{"formula": "LaCsO2", "sg": "P63/mmc, No. 194", "xc": "HSE", "computed smallest direct gap [eV]": 4.320}
{"formula": "CsHg2InSe4", "sg": "I222", "xc": "HSE", "computed smallest direct gap [eV]": 2.453}
{"formula": "Ga4InP2As3", "sg": "R3m, No. 160", "case": "+2.4% biaxial strain in the (0001) plane", "xc": "TASK", "computed smallest direct gap [eV]": 1.227}
{"formula": "P2SSe2", "sg": "R-3m", "xc": "rVV10", "computed smallest direct gap [eV]": 0.245}
{"formula": "ZnBe3Se4", "sg": "P-43m, No. 215", "case": "+1% biaxial strain in the (110) plane", "xc": "M05-2X", "computed smallest direct gap [eV]": 5.639}
{"formula": "PdCsO6Br", "sg": "P312, No. 149", "xc": "evGW0@PBEsol", "computed smallest direct gap [eV]": 3.358}
{"formula": "Al4Ga2N3As3", "sg": "Cm, No. 8", "case": "+1.6% uniaxial strain along [100]", "xc": "HISS", "remark": "doubtful: this method may have relaxed the cell to another structure than the given one", "computed smallest direct gap [eV]": 1.190, "energy relative to the unstrained cell [meV/atom]": -5.705, "uniaxial stress, positive in tension [GPa]": -4.991}
{"formula": "Cd5S2Se2Te", "sg": "I-4m2", "xc": "r²SCAN+D3(BJ)", "computed smallest direct gap [eV]": 0.970}
{"formula": "InAlP2", "sg": "P-4m2", "case": "at 2 GPa", "xc": "DD-r²SCANH", "computed smallest direct gap [eV]": 2.315, "experiment": "In0.5Al0.5P (zincblende random alloy, F-43m): smallest direct gap 2.6 eV (film, low-temperature optical absorption)"}
{"formula": "GaBP2", "sg": "P-4m2, No. 115", "case": "+0.8% uniaxial strain along [100]", "xc": "mBJ", "computed smallest direct gap [eV]": 1.471}
{"formula": "RbCu3Se2", "sg": "P-3m1", "xc": "GW (G0W0@r²SCAN)", "computed smallest direct gap [eV]": 2.078}
{"formula": "In2Mg2Se5", "sg": "P-3m1, No. 164", "xc": "HSEsol", "computed smallest direct gap [eV]": 1.395}